Simulation summary

| Crystal | Symmetry | System | expt. | Theory | Result |
|---|---|---|---|---|---|
| WMoS₃Se | P3m1, no. 156 | - | - | PBE+D3(BJ) | hole mass (harmonic mean over directions) 0.734 m_e |
| Ta2CGe | R-3m | on the lattice of Ta2CSi | - | DFT (PBE) | density of states within about 0.2 eV of the Fermi level 0.559 states/eV per atom; mean Fermi velocity 5.809 10⁵ m/s |
| GeSi₂N₄ | P2₁/m, no. 11 | +1% (001) biaxial strain | - | DFT-LDA | lattice constant a 7.768 Å; lattice constant b 2.976 Å; lattice constant c 7.695 Å; density 3.987 g/cm³; mean distance to the nearest neighbour 1.742 Å; shortest distance from Si to its first shell of neighbours 1.722 Å |
| h-BN | P63/mmc | +1.5% uniaxial strain along [0001] | BN (hexagonal (h-BN), P63/mmc): smallest direct gap 6.45 eV (film, doped, 300 K, photocurrent excitation spectroscopy) | GW (G₀W₀@PBE) | theoretical smallest direct gap 5.234 eV |
| Sc₂In₂GaN₅ | R3m, no. 160 | - | - | DFT (PBEsol) | density 6.699 g/cm³; mean distance to the nearest neighbour 2.233 Å; lattice constant a 3.190 Å; lattice constant c 38.75 Å; mean distance from the Ga site to its 6 nearest neighbours 2.180 Å |
| tetragonal BaTiO₃ | - | -3.6% (001) biaxial strain | unstrained BaTiO3 (P4mm): smallest direct gap 3.05 eV (298 K, optical absorption) | GW (G₀W₀@PBE) | theoretical smallest direct gap 4.443 eV |
| Sn2InAl3O8 | Cm | - | - | DFT (PBEsol) | hole mass (harmonic mean over directions) 1.035 m_e |
| brownmillerite Sr2In2O5 | Ima2 | - | volume 15.46 Å³/atom (diffraction) | r2SCAN meta-GGA | volume 15.7 Å³/atom |